Simulation summary

When rhombohedral ZrSe₂ (space group No. 160) is calculated with rVV10, the density of states within about 0.4 eV of the Fermi level is 0.571 states/eV per atom, the shear modulus (Hill average) is 16.43 GPa, the Young's modulus (Hill average) is 43.05 GPa, the elastic constant C11 is 108.2 GPa, the elastic constant C12 is 42.77 GPa and the elastic constant C13 is 11.85 GPa.
We ran WC on tetragonal U₂BiSbTe₂ (space group No. 115) (1 + 1 superlattice) and found that its density of states within about 0.4 eV of the Fermi level is 2.137 states/eV per atom, its spin polarisation near the Fermi level is 86.57 % and its largest spin moment on one atom is 2.372 μB.
When La2ZrTiSiGe (space group P2221) (1 + 1 superlattice) is calculated with BEEF-vdW, the density of states within about 0.4 eV of the Fermi level is 1.274 states/eV per atom.
We ran DFT-HSE06 on orthorhombic ZrTaSiGe₃ (space group No. 25) (1 + 1 superlattice) and found that its density of states within about 0.4 eV of the Fermi level is 0.353 states/eV per atom.
We ran DFT-PBEsol on hexagonal GdAlGa (space group No. 191) (1 + 1 superlattice) and found that its density of states within about 0.4 eV of the Fermi level is 0.579 states/eV per atom, its spin polarisation near the Fermi level is -33.47 % and its largest spin moment on one atom is 6.837 μB.
When orthorhombic CoNi₄Ir₇ (space group No. 65) is calculated with HSEsol, the density of states within about 0.4 eV of the Fermi level is 0.877 states/eV per atom.
We ran mBEEF on tetragonal Y₂BiO₂ (space group No. 139) and found that its density of states within about 0.4 eV of the Fermi level is 0.116 states/eV per atom.
When TiNi2Pt2 (space group P2/c) (2 + 2 superlattice) is calculated with DFT-PBEsol, the density of states within about 0.4 eV of the Fermi level is 1.291 states/eV per atom, the spin polarisation near the Fermi level is -20.52 % and the largest spin moment on one atom is 0.568 μB.
When cubic NbIrNi₄ (space group No. 216) is calculated with DFT-r2SCAN, the density of states within about 0.4 eV of the Fermi level is 1.052 states/eV per atom.
When In4TeS (space group Cm) (1 + 1 superlattice) is calculated with DFT-HSE06, the density of states within about 0.4 eV of the Fermi level is 0.224 states/eV per atom.
We ran DFT-r2SCAN on orthorhombic Sc₄Ag₂MgCu (space group No. 38) (1 + 1 superlattice) and found that its density of states within about 0.4 eV of the Fermi level is 0.789 states/eV per atom.
When hexagonal ScTe (space group No. 194) is calculated with r2SCAN+D3(BJ)-ATM, the density of states within about 0.4 eV of the Fermi level is 0.639 states/eV per atom.
We ran WC on hexagonal HfNbCSe (space group No. 187) and found that its density of states within about 0.4 eV of the Fermi level is 0.364 states/eV per atom.
We ran DFT-PBEsol on Ti2CuAl3 (space group P-6m2) and found that its density of states within about 0.4 eV of the Fermi level is 0.500 states/eV per atom.
When tetragonal NbPt₃ (space group No. 139) is calculated with DFT-HSE06, the density of states within about 0.4 eV of the Fermi level is 0.364 states/eV per atom.
We ran DFT-HSE06 on cubic MoNi₃ (space group No. 221) and found that its density of states within about 0.4 eV of the Fermi level is 0.568 states/eV per atom, its spin polarisation near the Fermi level is 68.83 % and its largest spin moment on one atom is 1.240 μB.
When MoSi2-type Au₂Al is calculated with DFT-r2SCAN, the density of states within about 0.4 eV of the Fermi level is 0.225 states/eV per atom.
When Ir4Co3Ni3 (space group P4/mmm) (1 + 1 superlattice) is calculated with DFT-r2SCAN, the density of states within about 0.4 eV of the Fermi level is 1.208 states/eV per atom, the spin polarisation near the Fermi level is -24.12 % and the largest spin moment on one atom is 2.029 μB.
When tetragonal Mg₄Ta₂Pd₃Pt₃ (space group No. 123) (1 + 1 superlattice) is calculated with DFT-r2SCAN, the density of states within about 0.4 eV of the Fermi level is 0.421 states/eV per atom.
When orthorhombic Ti₃GeN (space group No. 63) is calculated with OFR2, the density of states within about 0.4 eV of the Fermi level is 0.549 states/eV per atom.
When Sc3ZnN (space group Pm-3m) is calculated with HISS, the density of states within about 0.4 eV of the Fermi level is 0.213 states/eV per atom.
We ran DFT-PBEsol on hexagonal GdGa₂ (space group No. 191) and found that its density of states within about 0.4 eV of the Fermi level is 0.619 states/eV per atom, its spin polarisation near the Fermi level is -33.98 % and its largest spin moment on one atom is 6.846 μB.
When tetragonal Pd₂NiPtSi₂ (space group No. 115) (1 + 1 superlattice) is calculated with MN12-SX, the density of states within about 0.4 eV of the Fermi level is 0.132 states/eV per atom.
We ran BLYP on rhombohedral MoSe₂F (space group No. 166) (remark: doubtful: the cell's symmetry or starting geometry may have kept it from a lower structure) and found that its density of states within about 0.4 eV of the Fermi level is 0.560 states/eV per atom.
When orthorhombic TaTiCo₂Pt₂Al₂ (space group No. 25) (1 + 1 superlattice) is calculated with DFT-r2SCAN, the density of states within about 0.4 eV of the Fermi level is 0.713 states/eV per atom.
When orthorhombic V₄MoWMnFe (space group No. 25) (1 + 1 superlattice) is calculated with DFT-r2SCAN (remark: doubtful: the cells may be in different spin or electronic states, so their differences needn't come from the stated change), the density of states within about 0.4 eV of the Fermi level is 0.614 states/eV per atom.
When FeAuGa2 (space group Pmma) is calculated with DFT-r2SCAN, the density of states within about 0.4 eV of the Fermi level is 0.493 states/eV per atom, the spin polarisation near the Fermi level is -43.78 % and the largest spin moment on one atom is 2.707 μB.
Measurements on CoNi (alloy, Fm-3m) find an ordered moment of 1.8 μB (for Co, neutron diffuse scattering). We ran DFT-PBEsol on CoNi (space group P4/nmm) and found that its density of states within about 0.4 eV of the Fermi level is 1.188 states/eV per atom, its spin polarisation near the Fermi level is -61.07 % and its largest spin moment on one atom is 1.617 μB.
We ran MVS on monoclinic CrIrCo (space group No. 11) and found that its density of states within about 0.4 eV of the Fermi level is 1.011 states/eV per atom.
When tetragonal TaPt₂Ni (space group No. 139) is calculated with r2SCAN+rVV10, the density of states within about 0.4 eV of the Fermi level is 0.459 states/eV per atom.
When trigonal HfVSe₄ (space group No. 164) is calculated with DFT (LDA), the density of states within about 0.4 eV of the Fermi level is 0.540 states/eV per atom, the spin polarisation near the Fermi level is 58.51 % and the largest spin moment on one atom is 1.146 μB.
We ran DFT-PBEsol on Sr2Ca2NiCo3 (space group Pmm2) (1 + 1 superlattice) and found that its density of states within about 0.4 eV of the Fermi level is 1.042 states/eV per atom, its spin polarisation near the Fermi level is -41.73 % and its largest spin moment on one atom is 0.926 μB.